{"formula": "chalcopyrite copper gallium diselenide", "sg": "I-42d", "case": "neutral Cu-on-Se antisite defect, relative to the pure elements, supercell of 32 atoms", "xc": "DFT (PBE)", "formation energy [eV]": 2.79}
{"formula": "Ga2O3 (gallium oxide)", "sg": "R-3", "case": "(11-20) facet, t_film = 10.2 Å", "xc": "PBE+D3", "electron affinity χ [eV]": 5.65, "lab value": "Ga2O3 (C2/m): electron affinity 4 eV (approximate)"}
{"formula": "Mo4S5Se3", "sg": "Pm", "xc": "PBE+D3(BJ)", "enthalpy of formation [eV per atom]": -0.89}
{"formula": "rock-salt AgCl", "sg": "Fm-3m", "xc": "PET-OMat-S (machine-learned potential)", "atomic volume [Å3/atom]": 22.0, "lab value": "volume 21.33 Å³/atom (diffraction)"}
{"formula": "half-Heusler LiInSn", "sg": "F-43m", "case": "Pb substituting for In, 1 in 8", "xc": "DFT (PBE)", "density of states N(E) averaged over approximately EF ± 0.4 eV [states/eV per atom]": 0.205}
{"formula": "Si7C4Ge3", "sg": "R3m", "xc": "TPSS", "remark": "doubtful: it includes the strain energy of another functional's geometry", "enthalpy of formation [eV per atom]": 0.24}
{"formula": "PdCo(10-10) surface", "sg": "R-3m", "case": "t_film = 4.6 Å", "xc": "DFT (PBE)", "surface energy γ [J/m^2]": 1.64}
{"formula": "ZnMgO2(010) surface", "sg": "Cm", "case": "t_film = 5.0 Å", "xc": "HSE06@PBE", "theoretical Eg (direct) [eV]": 3.816, "lab value": "ZnMgO2 (alloy, P63mc): band gap 4.5 eV (film)"}
{"formula": "AgNiMn2(110) surface", "sg": "P4/mmm", "case": "t_film = 8.1 Å", "xc": "MACE-MPA-0 (machine-learned potential)", "surface energy γ [J/m^2]": 1.38}
{"formula": "ZrTiO4", "sg": "Pc", "case": "(010) surface, 9.9 Å film", "xc": "DFT (PBE)", "electron affinity χ [eV]": 4.08}
{"formula": "Ba4Zr2SnPbO12", "sg": "I4/mmm", "xc": "DFT (PBE)", "enthalpy of formation [eV per atom]": -2.61}
{"formula": "zinc-blende ZnS(110) surface", "sg": "F-43m", "case": "t_film = 7.6 Å", "xc": "DFT (PBEsol)", "IP [eV]": 6.05, "lab value": "ionisation energy 7.5 eV ((110) face, photoemission)"}
{"formula": "In2PSb", "sg": "R3m", "case": "neutral P-on-In antisite (next to 3 P and 1 Sb), 28-atom cell, from the pure elements", "xc": "DFT (PBEsol)", "formation energy [eV]": 2.15}
{"formula": "Mg2SnSiN4", "sg": "I-4", "xc": "HSE06@PBE", "theoretical max. energy gap near EF [eV]": 3.230, "theoretical energy gap between occupied and unoccupied states [eV]": 3.230}
{"formula": "W2Se3Te", "sg": "P21/m", "xc": "HSE06 hybrid DFT", "theoretical VBM–CBM gap [eV]": 1.15}
{"formula": "PTaC2", "case": "sheet", "xc": "RPBE", "density of states N(E) averaged over approximately EF ± 0.4 eV [states/eV per atom]": 0.301}
{"formula": "GaAl3Se4", "sg": "I-42m", "xc": "r2SCAN meta-GGA", "theoretical VBM–CBM gap [eV]": 0.00}
{"formula": "Ga2TeSe", "case": "Cd-on-Ga substitution (next to 1 Ga and 3 Te) in a sheet, 25% Cd doping", "xc": "MS2", "theoretical energy gap between occupied and unoccupied states [eV]": 0.000}
{"formula": "CdHgSTe", "sg": "R3m", "case": "neutral S vacancy, 28-atom cell", "xc": "PBE0", "theoretical max. energy gap near EF [eV]": 1.977, "theoretical energy gap between occupied and unoccupied states [eV]": 1.977}
{"formula": "Mo3WN4", "sg": "P-6m2", "case": "neutral N self-interstitial, relative to the pure elements, supercell of 32 atoms", "xc": "PET-MAD-S 1.6 (machine-learned potential)", "formation energy [eV]": 2.04}
{"formula": "NaCdSb", "sg": "Pnma", "case": "(010) surface, 11.8 Å film", "xc": "DFT (PBEsol)", "IP [eV]": 3.90}
{"formula": "V2MnCoSb2", "sg": "R3m", "case": "(11-20) surface, 8.3 Å film", "xc": "HSE06 hybrid DFT", "remark": "doubtful", "theoretical Eg (direct) [eV]": 0.617}
{"formula": "WMoS2Se2", "sg": "P3m1", "case": "neutral W vacancy (next to 6 Se), 36-atom cell", "xc": "PBE+D3(BJ)", "remark": "doubtful", "cell spin magnetic moment [Bohr magnetons]": 0.184, "largest on-site spin moment [Bohr magnetons]": 0.015}
{"formula": "BiNaTe2", "sg": "R3m", "xc": "PET-OMAD-S (machine-learned potential)", "atomic volume [Å3/atom]": 39.3}